First-principles data

wurtzite AlN, (10-10) surface, thickness t = 5.4 Å by r²SCAN+D3(BJ) -> calculated bandgap energy 3.03 eV; vs experimental value: bulk AlN (wurtzite, P63mc): band gap 6.2 eV (298 K)
ZrTi<sub>3</sub>O<sub>8</sub> [C2/m, no. 12] by DFT-HSE06 -> calculated bandgap energy 3.35 eV
Cu<sub>2</sub>GaAlO<sub>4</sub> [P-3m1, no. 164] by HSE03 -> calculated bandgap energy 2.60 eV; vs experimental value: CuAl0.5Ga0.5O2 (alloy, R-3m): band gap 2.84 eV (optical absorption)
Ba<sub>2</sub>Pd<sub>4</sub>BiAs<sub>3</sub> [I4mm, no. 107] by DFT-PBEsol -> calculated bandgap energy 0.00 eV
GaAlAs<sub>2</sub> [C2, no. 5] by DFT (LDA) -> calculated bandgap energy 0.73 eV
Ga<sub>2</sub>ScAlO<sub>6</sub> [P1, no. 1] by DFT-PBE -> calculated bandgap energy 3.13 eV
ilmenite-type ZnTiO<sub>3</sub> [R-3, no. 148], (0001) surface, thickness t = 9.4 Å by TPSS -> calculated bandgap energy 3.26 eV; vs experimental value: bulk ZnTiO3 (R-3): band gap 3.1 eV
NaCl-type CdS by DFT-r2SCAN -> calculated bandgap energy 0.73 eV; vs experimental value: CdS (hexagonal, P63mc): band gap 2.42 eV
2H-SnS2 [P-3m1], sheet, 3 layers by PBE+D3(BJ) -> calculated bandgap energy 1.42 eV; vs experimental value: SnS2 (P-3m1): band gap 2.27 eV (monolayer)
SiO<sub>2</sub> [Cc, no. 9] by HSE06@PBE -> calculated bandgap energy 7.53 eV; vs experimental value: SiO2 (phase not stated): band gap 9.0 eV (indirect)
CrMnP<sub>2</sub>S<sub>6</sub> [C2, no. 5] by DFT (LDA) -> calculated bandgap energy 0.00 eV
TaNiAl<sub>2</sub> [I-4m2, no. 119] by WC -> calculated bandgap energy 0.00 eV
W3MoSe4S4 [Pm] by GW (G0W0@PBE) -> calculated bandgap energy 1.16 eV
Cd4Zn2TeS5 [C2] by HSE06@PBE -> calculated bandgap energy 1.92 eV
KMgBi [P4/nmm, no. 129], (1 0 0) surface, thickness t = 12.2 Å by HSE06@PBE -> calculated bandgap energy 0.90 eV; vs experimental value: bulk KMgBi (P4/nmm): band gap 0.02 eV (single crystal, 5.2 K, scanning tunnelling spectroscopy)
InGaAlAs3 [Imm2], (010) surface, 10.4 Å film by PBE0@PBE -> calculated bandgap energy 2.09 eV
GaAl<sub>2</sub>AsP<sub>2</sub> [Imm2, no. 44] by HSE06@PBE -> calculated bandgap energy 2.15 eV
ScAlO3 [C2/m] by RPBE -> calculated bandgap energy 4.05 eV
AlBN<sub>2</sub> [R3m, no. 160], (11-20) surface, thickness t = 8.5 Å by rSCAN -> calculated bandgap energy 2.96 eV
SnGe<sub>2</sub>N<sub>4</sub> [P2<sub>1</sub>/m, no. 11], (0 1 0) surface, thickness t = 8.1 Å by DFT-PBEsol -> calculated bandgap energy 0.16 eV
VGe<sub>2</sub>As [R3m, no. 160], isolated sheet, 1-layer by DFT (LDA) -> calculated bandgap energy 0.00 eV
PtS [P42/mmc] by HSE06@PBE -> calculated bandgap energy 1.58 eV; vs experimental value: band gap 0.64 eV (tetragonal, B17, polycrystal, thermal gap, p-type)
Cr<sub>2</sub>AsSb [Pmn2<sub>1</sub>, no. 31], (1 0 0) surface, thickness t = 7.3 Å by DFT (LDA) -> calculated bandgap energy 0.00 eV
HfZrO<sub>4</sub> [P2<sub>1</sub>2<sub>1</sub>2<sub>1</sub>, no. 19] by LAK -> calculated bandgap energy 4.34 eV